Task: estimate the HSE06 result for FeCo₂Ga (P4/mmm, no. 123).
Answer: net magnetic moment μ 1.37 μB/atom
Measurements on FeCo2Ga (Fm-3m) find a saturation moment per atom of 1.29 μB (at 4.2 or 5 K).

Q: What does r2SCAN give for ordered Zr₀.₅Ti₀.₅O₂ (P2/c, no. 13) (biaxial ε∥ = -3%, (010) plane)?
A: The a-axis length is 4.760 angstrom, the b-axis lattice constant is 5.375 angstrom, the cell length c is 4.901 angstrom, the density ρ is 5.424 g/cm^3, the mean NN distance is 1.903 angstrom and the minimum first-shell distance around O is 1.836 angstrom.
Experimentally, unstrained Zr0.5Ti0.5O2 (orthorhombic, Pbcn) has a density of 5.15 g/cm³ (theoretical density from unit cell).

Q: What does PBEsol give for CaAlNO (Pca2₁, no. 29)?
A: The E_form is -2.17 eV/atom.

Task: estimate the B1WC result for MgSb₂O₆ (magnesium antimonate) (P4̄2₁m, no. 113) (same cell size and shape as MgBi₂O₆).
Answer: calculated bandgap 1.06 eV
In experiments on unstrained MgSb2O6 (P42/mnm), the optical gap is 4.05 eV (the middle of three measurements from 3.86 to 4.3 eV, at an unstated temperature).

Q: What does rVV10 give for C₁₇H₁₃F₃O₅S (P1̄, no. 2) (at a pressure of 0.5 GPa) (remark: without LO-TO splitting)?
A: The highest phonon wavenumber at q = 0 (without LO–TO splitting) is 3158 cm⁻¹.

Q: What does HSE06 give for In₂TiBr₂I₄ (C2/m, no. 12)?
A: The density ρ is 4.655 g/cm^3, the mean NN distance is 2.812 angstrom, the a-axis length is 13.20 angstrom, the b-axis lattice constant is 7.979 angstrom, the cell length c is 8.032 angstrom and the lattice parameter β (conventional cell) is 127.1 deg.

Q: What does r2SCAN give for Hf₃IrPdIn₃ (P6̄, no. 174) (biaxial ε∥ = +2%, (112̄0) plane)?
A: The cell length c is 3.380 angstrom, the density ρ is 12.04 g/cm^3, the mean NN distance is 2.797 angstrom, the minimum first-shell distance around Ir is 2.713 angstrom, the longest Ir bond length in the first coordination shell is 3.380 angstrom and the out-of-plane strain ε⊥ for the (112̄0) orientation is -1.764 %.

Task: estimate the PET-OMat-S (machine-learned potential) result for MnFe₂SiGe (Pm, no. 6).
Answer: E_form -0.19 eV/atom

Task: estimate the MACE-MPA-0 (machine-learned potential) result for Mn₅Pt (Cmmm, no. 65).
Answer: bulk modulus B 97 GPa

Task: estimate the PBEsol result for Mn2Pd12BiSb (I4/mmm) (spins alternating (101) planes).
Answer: net magnetic moment μ 0.00 μB/atom

Task: estimate the LDA result for NTe (Cmcm, no. 63) (initial space group P21/c).
Answer: E_form 0.79 eV/atom

Task: estimate the PBEsol result for CaGe₂P₂ (R3̄m, no. 166) (+1.6% biaxial strain in (0001), no Poisson relaxation).
Answer: N(E) within ~0.2 eV of EF 0.082 states/eV per atom, strain energy 5.223 meV per atom and average in-plane stress (tensile positive) 2.671 GPa

Task: estimate the LDA result for Mg2Pb (Fm-3m).
Answer: min. optical phonon freq. at Γ (imag. as negative) 176.3 cm⁻¹

Task: estimate the r2SCAN result for ordered Mg₀.₃₇₅Hg₀.₁₂₅Zn₀.₅Se (P3m1, no. 156) (biaxial ε∥ = -1%, (0001) plane).
Answer: strain energy 1.668 meV per atom and average in-plane stress (tensile positive) -1.048 GPa

Task: estimate the rVV10 result for SnVS3Se (Pm).
Answer: min. optical phonon freq. at Γ (imag. as negative) -101.0 cm⁻¹

Task: estimate the SevenNet-0 (machine-learned potential) result for Rh6AgCu (C2/m).
Answer: min. optical phonon freq. at Γ (imag. as negative) 73.05 cm⁻¹

Task: estimate the r2SCAN result for a two-dimensional structure of Pt₃S₂Te₂Se₂ (biaxial in-plane strain ε = -1%).
Answer: ionisation energy 5.22 eV

Task: estimate the PBEsol result for Mg₃P₂O₈ (Cmce, no. 64).
Answer: E_form -2.68 eV/atom
In experiments on Mg3P2O8 (P21/c), the formation enthalpy is -3780 kJ/mol (powder, 298 K, tabulated thermochemical value).

Q: What does HSE06 give for WCo8 (I4/mmm)?
A: The net magnetic moment μ is 1.67 μB/atom.

Task: estimate the PBEsol result for TiO₂ (titania) (P6₃/mmc, no. 194) (at a pressure of 2 GPa).
Answer: min. optical phonon freq. at Γ (imag. as negative) -66.10 cm⁻¹, average electronic part of the relative permittivity 3.193, directionally averaged long-wavelength refractive index 1.787 and extraordinary minus ordinary refractive index 0.008
Measurements on TiO2 (phase not stated) at ambient pressure find a refractive index of 2.58 and a size of the birefringence of 0.287 (single crystal). Measurements on TiO2 (rutile, P42/mnm) at ambient pressure find an electronic permittivity of 7.33 (low temperature).

Task: estimate the optB88-vdW result for SrCaN4 (C2) (at 4 GPa).
Answer: N(E) within ~0.2 eV of EF 0.430 states/eV per atom

Q: What does r2SCAN+SOC give for Ta₃Ru₄Zn (R3̄m, no. 166) (same cell size and shape as V₃Ru₄Zn)?
A: The calculated bandgap is 0.00 eV.

Task: estimate the GW (G0W0 from HSE06) result for Al₂SeSCl₂ (Pm, no. 6) (+2.4% strain applied along the [010] axis).
Answer: strong-absorption onset (α = 10 μm⁻¹) 6.630 eV, reflectivity at 589 nm 9.482 %, RI at 589 nm 1.890, extinction coefficient at 589 nm 0.000, RI at 193 nm 2.481 and extinction coefficient at 193 nm 0.068

Task: estimate the HSE06+D3(BJ) result for SbSe (Imm2, no. 44) (biaxial ε∥ = -3%, (010) plane) (remark: doubtful: the k-mesh, or the interpolation on it, may be too coarse).
Answer: N(E) within ~0.2 eV of EF 0.041 states/eV per atom

Q: What does HISS give for ZrCrSb (Pnma, no. 62)?
A: The average volume per atom is 20.3 Å3/atom.

Task: estimate the HSE06 result for Ca₃SnF₂ (Cmcm, no. 63) (at a pressure of 2 GPa).
Answer: average volume per atom 22.2 Å3/atom

Task: estimate the PET-OMat-S (machine-learned potential) result for CuAuIn (Imma).
Answer: E_form -0.07 eV/atom

Task: estimate the r2SCAN result for KGeP (R3m, no. 160).
Answer: average electron effective mass 0.32 m_e

Task: estimate the HSE12s result for ZrMnZn₃Hg (R3m, no. 160) (+2.4% strain along [0001], no Poisson relaxation).
Answer: net magnetic moment μ 0.59 μB/atom

Task: estimate the MACE-MPA-0 (machine-learned potential) result for YSc₂In₂N₅ (R3m, no. 160).
Answer: average volume per atom 12.8 Å3/atom

Q: What does HISS give for C40 titanium disilicide (P6₂22, no. 180) (biaxial ε∥ = +2%, (101̄0) plane)?
A: The average volume per atom is 14.2 Å3/atom.
Experimentally, unstrained TiSi2 (Fddd) has a volume of 14.14 Å³/atom (diffraction).

Task: estimate the LDA result for CaRhF₆ (R3̄, no. 148).
Answer: calculated bandgap 0.00 eV